Q: What does PBEsol give for SrCa3Mg8 (space group P3m1)?
A: The lattice constant a is 6.250 Å and the unit-cell edge length c is 10.04 Å.

Q: What does PBEsol give for As-site Ge (GeAs) in In3AsSb2 (space group #164) (1 in every 4 substituted)?
A: The lattice constant a is 4.163 Å, the unit-cell edge length c is 10.31 Å, the ⟨dNN⟩ (dopant site, 6-fold coordination) is 2.854 Å and the atomic volume change ΔΩ/Ω0 is -0.136 %.

Task: estimate the PBE result for Sb-site Sn (SnSb) (next to 2 Se and 4 Te) in a sheet of Sb4SeTe5 (1 in every 8 substituted).
Answer: lattice constant a 4.273 Å, cell parameter along the b axis 7.382 Å, thickness t measured between outermost atomic centres 7.414 Å, ⟨dNN⟩ (dopant site, 6-fold coordination) 3.047 Å and change in the in-plane area per atom 0.071 %

Task: estimate the PBEsol result for Bi incorporated on the Ir sublattice in rutile IrO2 (substituted fraction x = 1/8).
Answer: lattice constant a 4.559 Å, unit-cell edge length c 3.211 Å, ⟨dNN⟩ (dopant site, 6-fold coordination) 2.158 Å and atomic volume change ΔΩ/Ω0 4.825 %

Task: estimate the r2SCAN result for TiW6 (space group #69).
Answer: lattice constant a 3.168 Å, cell parameter along the b axis 4.505 Å, unit-cell edge length c 31.37 Å, mass per unit volume 17.07 g/cm^3, nearest-neighbor distance averaged over all atoms 2.736 Å and mean Ti–neighbor distance (8 nearest neighbors) 2.758 Å

Task: estimate the PBEsol result for Ta5NbC6 (space group #12).
Answer: lattice constant a 10.42 Å, cell parameter along the b axis 3.146 Å, unit-cell edge length c 8.869 Å, mass per unit volume 13.50 g/cm^3, nearest-neighbor distance averaged over all atoms 2.212 Å and conventional unit cell angle β 115.1 °

In experiments on unstrained NaZnAs (C38, P4/nmm), a = 4.176, c = 7.088 Å.
Task: estimate the PBEsol result for NaZnAs (space group #129) (at a (001) biaxial strain of +2.25%).
Answer: lattice constant a 4.217 Å and unit-cell edge length c 6.941 Å

Measurements on Ag (Fm-3m) find a density of 10.5 g/cm³ (pure).
Q: What does r2SCAN give for metallic silver (Ag) (space group #166)?
A: The lattice constant a is 2.887 Å, the unit-cell edge length c is 21.59 Å, the mass per unit volume is 10.34 g/cm^3, the nearest-neighbor distance averaged over all atoms is 2.887 Å and the smallest interatomic separation is 2.887 Å.

Task: estimate the PBEsol result for Si-site N (NSi) (next to 3 Ge and 1 Si) in Si5Ge3 (space group #215) (1 in every 20 substituted).
Answer: lattice constant a 5.450 Å, ⟨dNN⟩ (dopant site, 4-fold coordination) 2.072 Å and atomic volume change ΔΩ/Ω0 -3.260 %

Q: What does PBE give for SnGe2Si3N8 (space group #6)?
A: The lattice constant a is 7.861 Å, the cell parameter along the b axis is 3.069 Å and the unit-cell edge length c is 7.996 Å.

Task: estimate the PBEsol result for Zn at a substitutional site (ZnCu) in hcp copper (2.78% Zn doping, -1.2% biaxial strain in the (0001) plane).
Answer: lattice constant a 2.501 Å

Experiment gives CaF2 (Pnma) a = 6.018, b = 3.614, c = 7.023 Å (single crystal, single-crystal X-ray diffraction, on the paper's own axes).
Task: estimate the PBEsol result for cotunnite-type calcium difluoride.
Answer: lattice constant a 5.904 Å, cell parameter along the b axis 3.564 Å and unit-cell edge length c 6.952 Å

Task: estimate the PBE result for Ti3SeS2 (space group #187).
Answer: lattice constant a 3.318 Å and unit-cell edge length c 9.850 Å

In the lab, NbP (I41md) shows a = 3.334, c = 11.378 Å (β, NbAs type) and a density of 6.5 g/cm³ (tetragonal, 298 K).
Q: What does r2SCAN give for niobium monophosphide (NbP) (space group #109)?
A: The lattice constant a is 3.335 Å, the unit-cell edge length c is 11.46 Å, the mass per unit volume is 6.456 g/cm^3, the nearest-neighbor distance averaged over all atoms is 2.539 Å and the smallest interatomic separation is 2.539 Å.

Q: What does PBEsol give for Ni-site Mn (MnNi) (site 3 of 3) in CuNiS2 (space group #156) (1 in every 9 substituted)?
A: The lattice constant a is 3.600 Å, the unit-cell edge length c is 16.37 Å, the ⟨dNN⟩ (dopant site, 3-fold coordination) is 2.269 Å and the atomic volume change ΔΩ/Ω0 is 0.565 %.

Task: estimate the PBE result for N-site C (CN) in ZrAlN2 (space group #164) (doped with 12.5% carbon).
Answer: lattice constant a 3.051 Å, unit-cell edge length c 5.373 Å, ⟨dNN⟩ (dopant site, 6-fold coordination) 2.212 Å and atomic volume change ΔΩ/Ω0 1.965 %

Task: estimate the r2SCAN result for MnFePd3Ni3 (space group Pmmm).
Answer: lattice constant a 3.685 Å, cell parameter along the b axis 3.737 Å and unit-cell edge length c 7.490 Å

Q: What does PBEsol give for O-site Cl (ClO) (next to 1 Mn and 2 Ru) in RuMnO4 (space group #65) (doped with 12.5% chlorine) (remark: doubtful)?
A: The lattice constant a is 6.283 Å, the cell parameter along the b axis is 6.867 Å, the unit-cell edge length c is 2.925 Å, the ⟨dNN⟩ (dopant site, 3-fold coordination) is 2.256 Å and the atomic volume change ΔΩ/Ω0 is 8.277 %.

Experiment gives NiSi (Pmmn) a = 3.027 Å (powder XRD, on the paper's own axes). Experiment gives NiSi (orthorhombic, Pnma) a density of 5.97 g/cm³ (calculated from X-ray lattice constants).
Q: What does r2SCAN give for nickel monosilicide (NiSi) (space group #59)?
A: The lattice constant a is 2.990 Å, the cell parameter along the b axis is 3.251 Å, the unit-cell edge length c is 4.663 Å, the mass per unit volume is 6.358 g/cm^3, the nearest-neighbor distance averaged over all atoms is 2.330 Å and the smallest interatomic separation is 2.330 Å.

Q: What does PBE give for W-site Ta (TaW) in tungstia (WO3) (space group #63) (25% Ta doping, +2.4% biaxial strain in the (010) plane)?
A: The lattice constant a is 5.645 Å, the cell parameter along the b axis is 5.432 Å, the unit-cell edge length c is 7.718 Å, the ⟨dNN⟩ (dopant site, 6-fold coordination) is 1.997 Å and the atomic volume change ΔΩ/Ω0 is 0.233 %.

Task: estimate the PBE+D3(BJ) result for W-site Re (ReW) (site 1 of 2) in MoW3S8 (space group #44) (1 in every 6 substituted).
Answer: lattice constant a 3.149 Å, cell parameter along the b axis 24.24 Å, unit-cell edge length c 5.453 Å, ⟨dNN⟩ (dopant site, 6-fold coordination) 2.395 Å and atomic volume change ΔΩ/Ω0 -0.354 %

Task: estimate the PBE result for Sn-site Zr (ZrSn) (site 1 of 2) in a sheet of Sn3Se2S4 (1 in every 12 substituted).
Answer: lattice constant a 6.505 Å, cell parameter along the b axis 11.28 Å, thickness t measured between outermost atomic centres 3.287 Å, ⟨dNN⟩ (dopant site, 6-fold coordination) 2.650 Å and change in the in-plane area per atom 0.114 %

Task: estimate the PBE+D3(BJ) result for MnBiInTe4 (space group #160).
Answer: lattice constant a 4.195 Å, unit-cell edge length c 40.17 Å, mass per unit volume 7.234 g/cm^3, nearest-neighbor distance averaged over all atoms 2.910 Å and average interlayer spacing 13.39 Å

In the lab, SnS (Pnma) shows a = 11.201, b = 3.988, c = 4.332 Å (powder XRD, on the paper's own axes).
Q: What does rev-vdW-DF2 give for alpha-SnS (space group Pnma)?
A: The lattice constant a is 11.31 Å, the cell parameter along the b axis is 4.024 Å and the unit-cell edge length c is 4.317 Å.

In the lab, TiOBr (Pmmn) shows a = 3.485 Å (short in-plane axis, on the paper's own axes) and a density of 4.24 g/cm³ (orthorhombic, X-ray diffraction).
Task: estimate the PBE+D3(BJ) result for TiOBr (space group Pmmn).
Answer: lattice constant a 3.352 Å, cell parameter along the b axis 4.017 Å, unit-cell edge length c 7.886 Å, mass per unit volume 4.497 g/cm^3, nearest-neighbor distance averaged over all atoms 2.197 Å and average interlayer spacing 7.886 Å

Task: estimate the PBE+D3(BJ) result for Hf4S2Se3Te3 (space group #156).
Answer: lattice constant a 3.743 Å and unit-cell edge length c 24.96 Å

Task: estimate the PBEsol result for a free-standing 2D crystal of tantalum disulphide (TaS2).
Answer: lattice constant a 3.329 Å, nearest-neighbor distance averaged over all atoms 2.457 Å, thickness t measured between outermost atomic centres 3.061 Å and mean S–neighbor distance (3 nearest neighbors) 2.457 Å

Task: estimate the PBEsol result for Nb-site Zr (Zr(Nb)) in NbV2MoO6 (space group #146) (1 in every 4 substituted) (remark: doubtful).
Answer: lattice constant a 4.883 Å, unit-cell edge length c 15.12 Å, ⟨dNN⟩ (dopant site, 6-fold coordination) 2.097 Å and atomic volume change ΔΩ/Ω0 1.019 %

Task: estimate the PBEsol result for Ba2TaSnO6 (space group #123).
Answer: lattice constant a 4.143 Å and unit-cell edge length c 8.416 Å

Q: What does PBE give for W-site Ta (TaW) in WMo3N4 (space group #164) (1 in every 4 substituted)?
A: The lattice constant a is 2.863 Å, the unit-cell edge length c is 11.48 Å, the ⟨dNN⟩ (dopant site, 6-fold coordination) is 2.231 Å and the atomic volume change ΔΩ/Ω0 is 0.387 %.

Q: What does PBE give for Mg-site Ga (GaMg) in chalcopyrite MgSnAs2 (space group #122) (doped with 25% gallium)?
A: The lattice constant a is 6.139 Å, the unit-cell edge length c is 12.12 Å, the ⟨dNN⟩ (dopant site, 4-fold coordination) is 2.527 Å and the atomic volume change ΔΩ/Ω0 is -0.097 %.

Q: What does PBEsol give for In-site Cd (CdIn) (site 3 of 3) in In3Ga2Sb5 (space group #160) (doped with 16.7% cadmium)?
A: The lattice constant a is 4.474 Å, the unit-cell edge length c is 55.41 Å, the ⟨dNN⟩ (dopant site, 4-fold coordination) is 2.786 Å and the atomic volume change ΔΩ/Ω0 is -0.638 %.